First-principles data

Formula  Symmetry  System  Functional  Remark  Result  measured
ScAlN2  #166  substitutional silicon on the nitrogen site (Si(N)), doped with 25% silicon  DFT-PBE  -  unit-cell parameter a 3.059 angstrom; c lattice constant 17.30 angstrom; avg. dopant–NN distance (6 neighbors) 2.753 angstrom; lattice volume change on a per-atom basis 16.79 %  -
TiSe  #62  -  DFT-PBE  -  V/N 17.7 A^3/atom  volume 17.56 Å³/atom (diffraction)
Ge4S2SeTe  #6  substitutional bismuth on the tellurium site (Bi(Te)), 1 in every 4 substituted  MS2  -  calculated largest spacing between adjacent energy levels near the Fermi level 0.266 eV; calculated energy separation between the highest filled and lowest empty states 0.000 eV  -
Hf2WTiC4  #12  neutral titanium on the hafnium site (Ti(Hf)), 32-site supercell  DFT-PBE  -  mean radial displacement of the defect's first coordination shell (positive outward) -0.045 angstrom; largest displacement of a host atom 0.047 angstrom  -
rutile-type SiO2(001) surface  -  4.0 Å thick  DFT-r2SCAN  -  average nearest-neighbor distance 1.652 angstrom; extent of the slab's atomic coordinates along the surface normal 2.931 angstrom; separation of the closest pair of atoms 1.624 angstrom  -
zinc-blende SnGe  -  substitutional aluminum on the tin site (Al(Sn)), 1 in every 16 substituted  DFT-r2SCAN  doubtful  density of states N(E) averaged over approximately EF ± 0.4 eV 0.118 states/eV per atom  -
HfTiO4  P2/c  (001) surface, 7.7 Å film  DFT-HSE06  -  calculated smallest direct gap 3.791 eV  -
Hf2RuNi  #123  -  MACE-MPA-0 (machine-learned potential)  -  arithmetic mean of the Voigt and Reuss shear moduli 49.86 GPa; isotropic Young's modulus in the Voigt–Reuss–Hill (VRH) scheme 135.1 GPa; elastic stiffness coefficient c11 247.9 GPa; elastic stiffness coefficient c12 116.0 GPa; elastic stiffness coefficient c13 123.0 GPa; elastic stiffness coefficient c33 189.0 GPa  -
Sn3Ge3N8  #174  substitutional silicon on the nitrogen site (Si(N)) (next to 2 Ge and 1 Sn), doped with 6.25% silicon  DFT-PBE  -  unit-cell parameter a 8.659 angstrom; c lattice constant 3.355 angstrom; avg. dopant–NN distance (3 neighbors) 2.376 angstrom; lattice volume change on a per-atom basis 5.196 %  -
Hf4Al2CN  #164  -  DFT-PBEsol  -  V/N 15.8 A^3/atom  -
Sn2MgCdO4  -  2D sheet  WC  -  calculated Eg 2.17 eV  -
InBi  P4/nmm  (100) surface, 7.4 Å film  DFT-PBE  -  surface energy per unit area 0.37 J/m^2  -